DFT results

According to HSE, YScIn2N4 (space group R-3m) (at p = 10 GPa) has a calculated smallest direct gap of 3.551 eV.
At the r²SCANh level, SrYScTe4 (space group P2/m) (remark: doubtful: it includes the strain energy of another functional's geometry) shows an energy of mixing from SrY2Te4 and SrSc2Te4 in the P2/m structure of 2.250 meV/atom.
At the LAK level, Al2Ga2P2AsSb (space group Pmm2) shows a calculated band gap of 1.03 eV.
At the SOGGA11 level, ZnBiO2I (space group I4mm) (remark: doubtful: it relaxed to a cell whose proportions differ from the given one's by over 8%) shows a mean electron effective mass of 0.35 electron masses.
At the HSE level, Pb2GaNbO6 (space group P4/mmm) (remark: doubtful: it includes the strain energy of another functional's geometry) shows a formation energy of -1.91 eV per atom.
According to GGA-PBEsol, Sc2ZrAl6 (space group P6/mmm) has a bulk modulus of 97 GPa.
According to GGA-PBEsol, Yb2O2Se (space group P-3m1) (remark: without LO-TO splitting) has a highest zone-center phonon frequency of 448 cm⁻¹.
According to r²SCAN, TiNiC (space group P-62m) (remark: doubtful) has a resistivity from phonons at 300 K (in the basal plane) of 113.3 μΩ cm, a resistivity from phonons at 300 K (along c) of 49.12 μΩ cm, an electron-phonon coupling constant λ of 0.203 and an electrons' mean free path at 300 K of 7.558 nm.
According to DFT-LDA, Cu2SiS3 (space group Imm2) (remark: doubtful: it includes the strain energy of another functional's geometry) has a formation energy of -0.56 eV per atom.
According to GGA-PBEsol, YSc3GaN5 (space group R3m) (remark: without LO-TO splitting) has a highest zone-center phonon frequency of 636 cm⁻¹.
At the MACE-MPA-0 (machine-learned potential) level, BaCaIr2Ge6 (space group Amm2) (at p = 3 GPa) shows a lowest optical phonon at the zone centre (negative if imaginary) of 77.24 cm⁻¹.
At the GGA-PBEsol level, Zr2As (space group I4/mmm) (-2% uniaxial strain along [001]) shows a volume of 18.9 Å³ per atom.
At the GGA-PBEsol level, Ge2BiSbSe5 (space group Cm) (+1% uniaxial strain along [100]) shows a volume of 26.0 Å³ per atom.
At the GGA-PBEsol level, Cd2Mg2SeTe3 (space group R3m) shows an elastic Debye temperature of 173.4 K.
At the r²SCAN+D3(BJ)-ATM level, Na2ThBrCl5 (space group Cm) shows a mean electronic relative permittivity of 2.676 and a long-wavelength refractive index (mean over directions) of 1.636.
At the SevenNet-0 (machine-learned potential) level, Sn4SeTe3 (space group R-3m) shows a volume of 31.6 Å³ per atom.
According to GGA-PBEsol, Zn4SeTe3 (space group R3m) has a formation energy of -0.45 eV per atom.
According to HISS, Pb3Se4 (space group Pbam) (remark: doubtful: it relaxed to a cell whose proportions differ from the given one's by over 8%) has a calculated band gap of 0.33 eV.
According to HISS, SrTiSi2O7 (space group Cmcm) has a volume of 12.4 Å³ per atom.
According to HISS, Mg2Cd2Se2TeS (space group P1) has a volume of 27.9 Å³ per atom.
At the GGA-PBEsol level, CdZn2Se2Te (space group P3m1) shows a volume of 26.0 Å³ per atom.
According to optB88-vdW, Lu3FeSb (space group P4/mmm) (in the La3FeSb lattice) has a calculated band gap of 0.00 eV.
According to OFR2, La4O (space group Pm-3m) has a formation energy of -1.18 eV per atom.
According to GGA-PBEsol, InI (space group Cmcm) has a volume of 34.6 Å³ per atom. As measured, it has a volume of 37.35 Å³/atom (diffraction).